Computed values

4H-GeC in P63mc by PBEsol (remark: without LO-TO splitting) => ω_max(Γ) 768 1/cm
ordered GaP0.5As0.5 in P3m1 by PBE => calculated band-gap energy 0.64 eV [measured: GaP0.5As0.5 (alloy, F-43m): band gap = 2.05 eV]
beta-plumbic oxide by PET-OMat-S (machine-learned potential) (remark: without LO-TO splitting) => ω_max(Γ) 572 1/cm [measured: highest zone-centre phonon = 653 cm⁻¹ (Raman)]
HfV5CN5 in P3m1, -2.4% biaxial strain in the (0001) plane by r²SCAN => density of states within about 0.4 eV of the Fermi energy 0.561 states/eV per atom, E(ε) − E(0) 17.34 meV atom⁻¹, mean in-plane stress (negative in compression) -13.16 GPa
γ-copper monochloride by AM05 => mh* (harmonic average over directions) 0.789 m0 [measured: hole mass = 2 m_e (from emission band temperature shift, exciton-electron collision emission)]
molybdenum(IV) sulfide, 2D sheet, +1.6% biaxial strain in its plane by REBO (force field) (remark: without LO-TO splitting) => ω_max(Γ) 498 1/cm
ZrTi6N7 in C2/m, +1.6% biaxial strain in the (001) plane by SCAN => density of states within about 0.4 eV of the Fermi energy 0.417 states/eV per atom
ordered Ga1.5Al0.5O3 in R3, -1% biaxial strain in the (0001) plane by LDA => mh* (harmonic average over directions) 1.343 m0, E(ε) − E(0) 2.998 meV atom⁻¹, mean in-plane stress (negative in compression) -5.261 GPa
RbTlO in P4/nmm by r²SCAN (remark: doubtful) => CBM effective mass 0.64 m0
ordered SnS0.5Se0.5 in Amm2 by r2SCAN+rVV10 => D_calc 5.733 g/cm3, mean NN distance 2.638 Å, unit-cell parameter a 4.155 Å, b 4.171 Å, c 11.65 Å, avg. NN distance at the Sn site (5 neighbors) 2.892 Å
spinel CuCr2Se4 by PBEsol (remark: doubtful: it includes the strain energy of another functional's geometry) => formation energy -0.43 eV per atom
FeCoGa2 in P4/mmm by MACE-MPA-0 (machine-learned potential) => cell volume per atom 12.2 A^3/atom
Ti2Ru3Al3 in P-4m2 by r²SCAN => density of states within about 0.2 eV of the Fermi energy 0.455 states/eV per atom
InAl2As3 in C222, +0.8% uniaxial strain along [010] by PBEsol => E(ε) − E(0) 0.289 meV atom⁻¹, axial stress under uniaxial loading (tensile positive) 0.510 GPa
InScMn2O6 in P-3m1, spins ferromagnetic by PBEsol => density of states within about 0.2 eV of the Fermi energy 0.139 states/eV per atom, electron spin polarization in an energy window around EF -31.89 %, highest spin moment of any atom 3.330 μ_B
ordered Ta2Se0.5Te0.5, 2D sheet, +2.25% uniaxial strain in its plane, at right angles to a shortest lattice vector by PBEsol => density of states within about 0.2 eV of the Fermi energy 0.743 states/eV per atom